Calculated properties

rhombohedral lithium tantalum bismuth oxide (Li$_{2}$TaBiO$_{6}$) [#146] (+3% shear strain between [0001] and [11-20]) was studied in DFT (PBEsol), where its median of the optical transition energies equals 5.465 eV, its elastic strain energy equals 2.943 meV/atom and its τ equals 2.833 GPa.
Within DFT (r2SCAN), monoclinic sodium copper fluoride (Na$_{2}$CuF$_{4}$) [#14] (+2.4% biaxial strain in the (010) plane) is found to have a V/N of 12.2 Å³ per atom. Measurements on unstrained Na2CuF4 (P21/c) find a volume of 12.26 Å³/atom (diffraction).
Within DFT (PBEsol), cubic ordered ScTe$_{0.75}$Se$_{0.25}$ [#225] is found to have a V/N of 23.4 Å³ per atom.
orthorhombic CaYAg$_{2}$Ga$_{4}$ intermetallic [#38] was studied in OFR2, where its N(E) within ~0.2 eV of E$_{F}$ equals 0.323 states/eV per atom.
NaCl-type tin telluride (-2.4% uniaxial strain along [001], other dimensions held) was studied in HSE12, where its theoretical lowest direct bandgap equals 0.200 eV, its elastic strain energy equals 10.39 meV/atom and its uniaxial stress σ (positive in tension) equals -7.386 GPa. When unstrained SnTe (Fm-3m) is measured, the band gap is 0.2 eV.
Within rev-vdW-DF2, monoclinic ordered Hf$_{0.4}$Zr$_{0.6}$Se$_{0.8}$Te$_{1.2}$ [#8] (-3% uniaxial strain along [100]) is found to have a V/N of 27.7 Å³ per atom.
rhombohedral Hf$_{2}$TaCo$_{9}$ intermetallic [#166] (+1.5% biaxial strain in the (0001) plane) was studied in DFT (PBEsol), where its N(E) within ~0.4 eV of E$_{F}$ equals 1.460 states/eV per atom, its elastic strain energy equals 7.817 meV/atom and its average of the two in-plane principal stresses (tension taken as positive) equals 6.672 GPa.
Within DFT (PBEsol), monoclinic ordered Mg$_{0.5}$Cd$_{0.25}$Zn$_{0.25}$S [#8] (at 6 GPa) is found to have a theoretical band gap of 2.29 eV.